{"compound": "Zr₃Ti₃C₂N₄", "space_group": "Pmm2", "system": "uniaxial [010] strain of -2.4%", "method": "PET-OMAD-S (machine-learned potential)", "volume per atom [Å³/atom]": 10.7}
{"compound": "SrCaIrPtSn₄", "space_group": "Amm2", "system": "ε_biax = +0.5% in the (001) plane", "method": "PET-OMat-S (machine-learned potential)", "volume per atom [Å³/atom]": 24.4}
{"compound": "RuZn₇", "space_group": "Fm3̄m", "system": "uniaxial [001] strain of +1%", "method": "PET-MAD-S 1.6 (machine-learned potential)", "volume per atom [Å³/atom]": 13.8}
{"compound": "IrIn₂", "space_group": "Fm3̄m", "method": "HSE06", "volume per atom [Å³/atom]": 21.3}
{"compound": "C2Cl4N3P", "space_group": "Cmcm", "system": "at 8 GPa", "method": "LDA", "volume per atom [Å³/atom]": 14.4}
{"compound": "C₃H₅Sb₃O₈", "space_group": "Cmc2₁", "method": "LDA", "volume per atom [Å³/atom]": 10.3}
{"compound": "MnWCo₃", "space_group": "Cc", "method": "PBEsol", "volume per atom [Å³/atom]": 11.5}
{"compound": "CuHf₂Sb₃", "space_group": "P4̄m2", "measured": "volume 22.03 Å³/atom (diffraction)", "method": "rev-vdW-DF2", "volume per atom [Å³/atom]": 22.2}
{"compound": "Ta₅Al", "space_group": "C2/m", "method": "BEEF-vdW", "volume per atom [Å³/atom]": 18.0}
{"compound": "Ag₇Ge", "space_group": "Fm3̄m", "system": "ε_biax = +1% in the (001) plane", "method": "r2SCAN", "volume per atom [Å³/atom]": 17.4}
{"compound": "LuIrFeB2", "space_group": "I-4m2", "method": "r2SCAN", "volume per atom [Å³/atom]": 12.6}
{"compound": "VPd₄Au₃", "space_group": "Fmmm", "system": "ε_biax = -2% in the (001) plane", "method": "PBEsol", "volume per atom [Å³/atom]": 15.0}
{"compound": "MgAsP", "space_group": "Pna2₁", "method": "HSE06", "volume per atom [Å³/atom]": 25.0}
{"compound": "Ta₂CrFeRu₂", "space_group": "C2/m", "system": "uniaxial [100] strain of +4.5%", "method": "PBEsol", "volume per atom [Å³/atom]": 14.3}
{"compound": "W₃CrO₁₂", "space_group": "Cm", "method": "r2SCAN", "volume per atom [Å³/atom]": 13.7}
{"compound": "CuInSn", "space_group": "R3̄m", "method": "PBEsol", "volume per atom [Å³/atom]": 21.4}
{"compound": "Zr₂Ni₄ZnAl", "space_group": "P3̄m1", "method": "PBEsol", "volume per atom [Å³/atom]": 14.1}
{"compound": "CdTiTeO₆", "space_group": "P3̄1c", "method": "PBEsol", "volume per atom [Å³/atom]": 12.3}
{"compound": "TaCr₂", "space_group": "Fd3̄m", "measured": "TaCr2 (P63/mmc): volume 14.11 Å³/atom (diffraction)", "method": "PBEsol", "volume per atom [Å³/atom]": 13.4}
{"compound": "ordered Hf₀.₅Zr₀.₅B₂", "space_group": "P6/mmm", "system": "ε_biax = -1% in the (101̄0) plane", "method": "r2SCAN+D3(BJ)-ATM", "volume per atom [Å³/atom]": 9.8}
{"compound": "MgLa₂CoO₆", "space_group": "R3̄", "system": "uniaxial [0001] strain of +0.8%", "method": "SOGGA11", "volume per atom [Å³/atom]": 11.5}
{"compound": "AuBiAs", "space_group": "P2₁3", "method": "r2SCAN", "volume per atom [Å³/atom]": 24.1}
{"compound": "Bi₃O", "space_group": "P6₃/mcm", "method": "PBEsol", "volume per atom [Å³/atom]": 23.1}
{"compound": "CuAu-I ordered InGaAs2", "space_group": "P-4m2", "method": "PBEsol", "volume per atom [Å³/atom]": 25.4}